MnS2 (space group Fd-3m); DFT (LDA) (remark: doubtful: the average over energy may be far from the value at the Fermi level itself, and can even change the other way); spin polarisation of the electronic states near the Fermi level: -9.46 %
Ag, (001) slab, roughly 10 Å in thickness, outermost Ag sites occupied by Ir; DFT-PBE; spin polarisation of the electronic states near the Fermi level: -55.06 %; max. atomic spin moment m_s: 1.203 Bohr magnetons
intermetallic Fe2Ni3 (space group C2/m, no. 12); DFT (LDA) (remark: doubtful); spin polarisation of the electronic states near the Fermi level: -30.84 %
inverse Heusler Mn2RuSi (space group F-43m); vdW-DF (remark: doubtful: the average over energy may be far from the value at the Fermi level itself, and can even change the other way); spin polarisation of the electronic states near the Fermi level: 76.11 %
NiFe (space group P-6m2), (11-20) surface, 6.2 Å film; DFT-r2SCAN (remark: doubtful); spin polarisation of the electronic states near the Fermi level: -59.53 %
vanadium tin selenide (VSnSe4) (space group C2/m, no. 12), 2D sheet, 1 ML; PBE+D3(BJ) (remark: doubtful); spin polarisation of the electronic states near the Fermi level: 65.29 %
L12 Ni3Fe, (111)-oriented surface, slab thickness = 4.1 Å; DFT-PBE; spin polarisation of the electronic states near the Fermi level: -67.76 %; max. atomic spin moment m_s: 2.906 Bohr magnetons
In, (001) slab, roughly 12 Å in thickness, outermost In sites occupied by Ti; DFT-PBEsol; spin polarisation of the electronic states near the Fermi level: 33.03 %; max. atomic spin moment m_s: 0.696 Bohr magnetons
Al3V3C4O4 (space group Pm), neutral C vacancy (site 2 of 4), 28-atom cell; DFT-r2SCAN; spin polarisation of the electronic states near the Fermi level: 58.85 %; net spin magnetisation per cell: 6.001 Bohr magnetons; max. atomic spin moment m_s: 1.284 Bohr magnetons
intermetallic Fe3Co2 (space group Fmmm, no. 69), (010)-oriented surface, slab thickness = 3.9 Å; DFT-PBEsol; spin polarisation of the electronic states near the Fermi level: -58.64 %; max. atomic spin moment m_s: 2.650 Bohr magnetons
hcp Co (space group P6_3/mmc, no. 194); DFT-PBEsol; spin polarisation of the electronic states near the Fermi level: -55.22 %; max. atomic spin moment m_s: 1.656 Bohr magnetons [experiment: ordered moment 1.71 μB (powder, for Co)]
bcc Fe, (111)-oriented surface, slab thickness = 4.9 Å; DFT-PBE; spin polarisation of the electronic states near the Fermi level: -43.60 %; max. atomic spin moment m_s: 2.812 Bohr magnetons
TiMoS3Te (space group P3m1, no. 156); DFT-r2SCAN (remark: doubtful); spin polarisation of the electronic states near the Fermi level: 19.56 %
Heusler MnCo2Si, (110)-oriented surface, slab thickness = 5.8 Å; DFT (LDA) (remark: doubtful); spin polarisation of the electronic states near the Fermi level: 20.80 %
L21 VCo2Sn, lead replacing tin (Pb_Sn), 1/8 substitution; DFT-PBE (remark: doubtful: the average over energy may be far from the value at the Fermi level itself, and can even change the other way); spin polarisation of the electronic states near the Fermi level: 56.28 %
copper chromium selenide (CuCr2Se4) (space group I4_1/amd, no. 141), aluminum replacing copper (Al_Cu), 1/4 substitution; DFT-PBEsol; spin polarisation of the electronic states near the Fermi level: 72.36 %; net spin magnetisation per cell: 22.1 Bohr magnetons; max. atomic spin moment m_s: 2.853 Bohr magnetons
chromium manganese antimonide (CrMnSb2) (space group Pnnm, no. 58); LDA (VWN) (remark: doubtful: the average over energy may be far from the value at the Fermi level itself, and can even change the other way); spin polarisation of the electronic states near the Fermi level: -14.54 %
L10 FePt, (110)-oriented surface, slab thickness = 5.7 Å; DFT-PBEsol (remark: doubtful); spin polarisation of the electronic states near the Fermi level: -49.19 %
L12 CoPd3, (111)-oriented surface, slab thickness = 8.9 Å; LDA (VWN); spin polarisation of the electronic states near the Fermi level: -69.92 %; max. atomic spin moment m_s: 2.134 Bohr magnetons
CrCo, (110) film, about 9 Å thick ({100} on the underlying cubic axes), with Nb for the outermost Cr; DFT-PBE (remark: doubtful); spin polarisation of the electronic states near the Fermi level: 12.58 %
titanium molybdenum iridium oxide (TiMo2IrO8) (space group P2/m, no. 10); DFT-PBE; spin polarisation of the electronic states near the Fermi level: 57.90 %
L12 PtNi3, (111)-oriented surface, slab thickness = 6.3 Å; PW91; spin polarisation of the electronic states near the Fermi level: -78.72 %; max. atomic spin moment m_s: 0.835 Bohr magnetons
intermetallic TiCo2Mn (space group Fm-3m, no. 225); DFT (LDA); spin polarisation of the electronic states near the Fermi level: 10.76 %; max. atomic spin moment m_s: 2.771 Bohr magnetons
thallium nickel tin telluride (Tl2NiSnTe4) (space group I-42m, no. 121), (100)-oriented surface, slab thickness = 4.2 Å; DFT-PBEsol (remark: doubtful); spin polarisation of the electronic states near the Fermi level: -57.09 %
NdB6 (space group Pm-3m); LAK; spin polarisation of the electronic states near the Fermi level: 80.81 %; max. atomic spin moment m_s: 3.026 Bohr magnetons [experiment: ordered moment 1.74 μB (for Nd, roughly)]
intermetallic CoCu (space group P-6m2, no. 187), (11-20)-oriented surface, slab thickness = 7.4 Å; DFT-PBEsol (remark: doubtful); spin polarisation of the electronic states near the Fermi level: -70.00 %
intermetallic FeCoNi (space group Imm2, no. 44), (010)-oriented surface, slab thickness = 8.7 Å; DFT (LDA); spin polarisation of the electronic states near the Fermi level: -48.84 %; max. atomic spin moment m_s: 2.667 Bohr magnetons
intermetallic Fe2CoPd (space group P4/mmm, no. 123), (110)-oriented surface, slab thickness = 3.8 Å; DFT-PBE (remark: doubtful); spin polarisation of the electronic states near the Fermi level: -60.59 %
intermetallic CoTi (space group Pm-3m, no. 221); DFT-PBEsol (remark: doubtful); spin polarisation of the electronic states near the Fermi level: 5.23 %; max. atomic spin moment m_s: 0.589 Bohr magnetons
AlVSe2Te2 (space group Pm, no. 6), 2D sheet, 1 ML; vdW-DF-C09 (remark: doubtful); spin polarisation of the electronic states near the Fermi level: 52.37 %
La2NiS4 (space group I4/mmm), (100) surface, 9.4 Å film; PW91 (remark: doubtful); spin polarisation of the electronic states near the Fermi level: -56.95 %
intermetallic CoAgAl2 (space group P4/mmm, no. 123), (110)-oriented surface, slab thickness = 8.2 Å; DFT-PBE (remark: doubtful); spin polarisation of the electronic states near the Fermi level: -11.22 %